Simulation summary

Q: What does r2SCAN meta-GGA give for BeZnGe₂As₄ (space group I4̄2m, No. 121)?
A: The minimum optical phonon frequency ω_min at the Γ point (imaginary modes negative) is 87.39 1/cm.

Q: What does DFT (PBEsol) give for FrRbAg₂TeSe (space group C2/m, No. 12)?
A: The volume is 32.8 A^3/atom.

Q: What does r2SCAN meta-GGA give for TiCu (space group Cmmm, No. 65)?
A: The mass density is 6.595 g/cc, the average nearest-neighbor distance ⟨d_NN⟩ is 2.613 Å, the lattice parameter a is 6.312 Å, the b-axis length is 6.706 Å, the c lattice constant is 2.651 Å and the mean bond length between the Cu site and its 13 nearest neighbours is 2.779 Å.
In experiments on TiCu (amorphous), the density is 6.25 g/cm³.

Q: What does DFT (PBEsol) give for HfMn₂Cu₂Zn (space group Imm2, No. 44)?
A: The ΔE_f is -0.01 eV atom⁻¹.

Task: estimate the WC result for Pb₄Be₂S₃Se₃ (space group C2/m, No. 12).
Answer: calculated direct band gap 0.728 eV

Q: What does DFT (PBEsol) give for In3GaP2Sb2 (space group R3m) (+1.2% biaxial strain in the (0001) plane) (remark: without LO-TO splitting)?
A: The ω_max(Γ) is 332 1/cm.

Q: What does HSE06+D3 give for Xe (space group P6₃/mmc, No. 194) (under 3 GPa pressure)?
A: The calculated direct band gap is 7.612 eV.
Experimentally, Xe (Fm-3m) at ambient pressure has a band gap of 9.3 eV (exciton series limit in absorption and reflection).

Q: What does r2SCAN meta-GGA give for Ba₄C₃F (space group Pm3̄m, No. 221) (lattice parameters set to Ba₄O₃F values)?
A: The density of states within about 0.2 eV of the Fermi energy is 1.111 states/eV per atom.

Task: estimate the DFT (PBEsol) result for Zr₂NiPb (space group P2₁/m, No. 11) (lattice parameters set to Zr₂NiGe values).
Answer: density of states within about 0.2 eV of the Fermi energy 0.974 states/eV per atom

Task: estimate the EV93 result for CsBaCO₃F (space group P6̄m2, No. 187).
Answer: one-third of the trace of the high-frequency dielectric tensor 2.449, static refractive index n(0) averaged over directions 1.565 and extraordinary minus ordinary refractive index -0.105

Task: estimate the DFT-LDA result for Mg₂Cu₃S₄Te (space group R3m, No. 160) (-3% strain applied along the [0001] axis).
Answer: volume 19.9 A^3/atom

Task: estimate the DFT (PBEsol) result for KTaF₆ (space group R3̄m, No. 166).
Answer: minimum optical phonon frequency ω_min at the Γ point (imaginary modes negative) -27.01 1/cm, one-third of the trace of the high-frequency dielectric tensor 2.122, static refractive index n(0) averaged over directions 1.457 and extraordinary minus ordinary refractive index 0.014

Q: What does DFT (PBEsol) give for Na₂RaSiS₄ (space group I4̄2m, No. 121)?
A: The elastic stiffness c13 is 22.44 GPa, the elastic stiffness c33 is 53.49 GPa, the elastic stiffness c44 is 15.12 GPa, the Hill-averaged Poisson ratio is 0.315, the longitudinal sound speed in the polycrystalline material is 3.980 km s⁻¹ and the shear sound speed (polycrystalline) is 2.070 km s⁻¹.

Q: What does rVV10 give for Hf₂PtS₅Se (space group P3m1, No. 156)?
A: The calculated direct band gap is 1.263 eV.

Task: estimate the PET-OMat-S (machine-learned potential) result for TiAuZnGa (space group Pmmm, No. 47).
Answer: K_0 114 GPa

Task: estimate the HSE06 hybrid DFT result for CdCoS₂ (space group P4̄m2, No. 115) (remark: not the ground state).
Answer: effective mass of electrons 0.80 m_0

Task: estimate the TASK result for CsClF₆ (space group R3̄, No. 148) ((0001)-plane biaxial strain: -1.6%).
Answer: calculated direct band gap 3.971 eV

Q: What does DFT (PBEsol) give for Zn₅STe₄ (space group I4̄m2, No. 119)?
A: The effective mass of electrons is 0.10 m_0.

Q: What does rev-vdW-DF2 give for AgHg2I5 (space group P1)?
A: The effective mass of electrons is 0.29 m_0.

Q: What does DFT (PBEsol) give for RbSrMgIn (space group F4̄3m, No. 216) (lattice parameters set to BaSrMgIn values)?
A: The calculated E_gap is 0.00 eV.

Task: estimate the HISS result for L10 MnAl (ε = +1% along [100], all other strain components zero) (remark: doubtful).
Answer: E(ε) − E(0) 0.957 meV atom⁻¹ and uniaxial stress (tension positive) 1.748 GPa

Q: What does optB88-vdW give for Mg₂Zn₄S₂TeSe₃ (space group C2, No. 5)?
A: The hole effective mass (harmonic mean over directions) is 0.354 m_0.

Task: estimate the HSE06 hybrid DFT result for CsPN₂ (space group Fd3̄m, No. 227).
Answer: volume 13.7 A^3/atom

Task: estimate the HSE06+D3(BJ) result for ZrNb₂ReS₈ (space group P3m1, No. 156) ((0001)-plane biaxial strain: -1.6%).
Answer: density of states within about 0.4 eV of the Fermi energy 0.307 states/eV per atom and largest on-site spin moment 0.536 Bohr magnetons